{"formula": "Ta2MoVC4", "sg": "R-3m", "case": "+1.5% biaxial strain in the (0001) plane", "xc": "PET-OMAD-S (machine-learned potential)", "volume [Å³/atom]": 10.4}
{"formula": "Al4NP2As", "sg": "R3m", "xc": "DFT-PBE", "volume [Å³/atom]": 18.7}
{"formula": "SnSi2CGe2", "sg": "Imm2", "case": "+1.2% biaxial strain in the (010) plane", "xc": "DFT-PBE", "volume [Å³/atom]": 20.0}
{"formula": "AlGa3N4", "sg": "P3m1", "case": "-2.25% uniaxial strain along [11-20]", "xc": "DFT-r2SCAN", "volume [Å³/atom]": 11.0}
{"formula": "filled skutterudite LaRu4P12", "xc": "DFT-PBEsol", "volume [Å³/atom]": 15.2}
{"formula": "CsRbOs4O12", "sg": "I-4m2", "case": "-1% biaxial strain in the (001) plane", "xc": "DFT-PBEsol", "volume [Å³/atom]": 14.2}
{"formula": "TaRhIrCo", "sg": "Pmmm", "xc": "PET-OMat-S (machine-learned potential)", "volume [Å³/atom]": 14.0}
{"formula": "MgGeO2", "sg": "P4/nmm", "xc": "vdW-DF-cx", "volume [Å³/atom]": 13.2}
{"formula": "Cs2PbO3", "sg": "Cmcm", "case": "biaxially strained by +2% in the (001) plane", "xc": "DFT-PBEsol", "volume [Å³/atom]": 22.8}
{"formula": "WMo2VSe8", "sg": "P-6m2", "case": "biaxially strained by +1% in the (0001) plane", "xc": "PBE+D3(BJ)", "volume [Å³/atom]": 19.9}
{"formula": "ordered Ge0.75Si0.25", "sg": "P63mc", "case": "biaxially strained by -1.6% in the (0001) plane", "xc": "DFT-PBEsol", "volume [Å³/atom]": 21.6}
{"formula": "1T-NiTe2", "sg": "P-3m1", "case": "-2% uniaxial strain along [0001]", "experiment": "unstrained NiTe2 (P-3m1): volume = 22.94 Å³/atom (diffraction)", "xc": "DFT (LDA)", "volume [Å³/atom]": 21.2}